Within PBEsol+SOC, beta-ErH₂ in Fm-3m (biaxially strained by +1% in the (110) plane) is found to have a density of states within about 0.2 eV of the Fermi level of 1.894 states/eV per atom, a largest spin moment on one atom of 2.381 μB and a largest orbital moment on one atom, in size of 3.400 μB. When unstrained ErH2 (Fm-3m) is measured, the ordered moment is 2.75 μB (powder, for Er, 166Er Mössbauer hyperfine field).
BaAu2Sn2 in P21/m was studied in LDA (remark: doubtful), where its density of states within about 0.2 eV of the Fermi level equals 0.495 states/eV per atom.
Within PBEsol, PdCl4 in I41md is found to have a density of states within about 0.2 eV of the Fermi level of 0.812 states/eV per atom.
Within rev-vdW-DF2, In$_5$N$_4$P in R3m (-2.25% [0001] uniaxial strain) is found to have a density of states within about 0.2 eV of the Fermi level of 0.068 states/eV per atom.
CuNiV in P-6m2 was studied in HSE06, where its density of states within about 0.2 eV of the Fermi level equals 0.662 states/eV per atom and its mean Fermi velocity equals 3.961 10⁵ m/s.
Fe2C in I4/mcm was studied in HSE06, where its density of states within about 0.2 eV of the Fermi level equals 0.265 states/eV per atom, its spin polarisation near the Fermi level equals -18.42 % and its largest spin moment on one atom equals 3.050 μB.
GaNbRu$_3$Ti in Amm2 (+1.5% [001] uniaxial strain) was studied in r2SCAN, where its density of states within about 0.2 eV of the Fermi level equals 0.169 states/eV per atom, its energy relative to the unstrained cell equals 2.751 meV/atom and its uniaxial stress, positive in tension equals 4.067 GPa.
Within r2SCAN, Ge$_2$LaPdSi in I4mm is found to have a density of states within about 0.2 eV of the Fermi level of 0.243 states/eV per atom.
HfMo2N in P4/nmm was studied in PBEsol, where its density of states within about 0.2 eV of the Fermi level equals 0.503 states/eV per atom.
orthorhombic GeNi in Pnma (biaxially strained by +1.6% in the (010) plane) was studied in AM05, where its density of states within about 0.2 eV of the Fermi level equals 0.312 states/eV per atom, its energy relative to the unstrained cell equals 1.922 meV/atom and its mean in-plane stress, positive in tension equals 1.620 GPa.
Within BEEF-vdW, AlCd$_4$ in Immm (remark: doubtful) is found to have a density of states within about 0.2 eV of the Fermi level of 0.355 states/eV per atom.
AuPtTi$_2$ in Cmmm was studied in PBEsol, where its density of states within about 0.2 eV of the Fermi level equals 1.059 states/eV per atom, its mean Fermi velocity equals 3.883 10⁵ m/s, its shear modulus (Hill average) equals 80.18 GPa, its Young's modulus (Hill average) equals 211.2 GPa, its Drude plasma energy (mean over directions) equals 5.697 eV and its resistivity times mean free path, ρλ (mean over directions) equals 6.814 10⁻¹⁶ Ω m².
Ru2B3 in P63/mmc was studied in r2SCAN, where its density of states within about 0.2 eV of the Fermi level equals 0.177 states/eV per atom.
TaTiSi4 in C2/m was studied in HSE06, where its density of states within about 0.2 eV of the Fermi level equals 0.362 states/eV per atom.
ordered Hf$_{0.5}$Zr$_{0.5}$B$_2$ in P6/mmm was studied in TM, where its density of states within about 0.2 eV of the Fermi level equals 0.095 states/eV per atom.
Al$_2$SSe$_3$Sn$_2$ in Fmm2 was studied in HISS, where its density of states within about 0.2 eV of the Fermi level equals 0.224 states/eV per atom.